| compound | symmetry | system | functional | remark | result | expt. |
|---|---|---|---|---|---|---|
| monoclinic CdSSeZn | Pm, No. 6 | -1% uniaxial strain along [010] | HSE06@PBE | - | calculated band gap 1.80 eV | Cd0.5Zn0.5S0.5Se0.5 (wurtzite, P63mc): band gap 2.45 eV (film, 300 K, optical transmission) |
| tetragonal rubidium indium zirconium oxide RbInZr2O6 | I-42m, No. 121 | - | revTPSS | - | hole effective mass (harmonic mean over directions) 1.414 mₑ | - |
| fcc titanium | - | - | vdW-DF | - | bulk elastic modulus 105 GPa | Ti (P63/mmc): bulk modulus 105.1 GPa (300 K) |
| trigonal GaAl2 intermetallic | P-3m1, No. 164 | +3% shear strain between [1-100] and [0001] | DFT (LDA) | - | calculated band gap 0.00 eV | - |
| tetragonal MnPtNi6 intermetallic | P4/mmm, No. 123 | - | revTPSS | - | DOS near EF (about ±0.2 eV) 1.299 states/eV per atom; spin polarization near the Fermi level -47.04 %; maximum site-projected spin moment 3.254 Bohr magnetons | - |
| cubic nickel disilicide | Fm-3m, No. 225 | +1.2% biaxial strain in the (001) plane | GFN1-xTB (tight binding) | - | strain energy per atom 0.064 meV atom⁻¹; average in-plane stress (σxx + σyy)/2 (tensile > 0) 0.098 GPa | - |
| cubic GaSi | Pm-3m, No. 221 | - | LDA+SOC | doubtful: it includes the strain energy of another functional's geometry | ΔHf 0.35 eV/atom | - |
| trigonal cadmium zinc selenide CdZn2Se3 | P3m1, No. 156 | - | SevenNet-l3i5 (machine-learned potential) | - | bulk elastic modulus 51 GPa | - |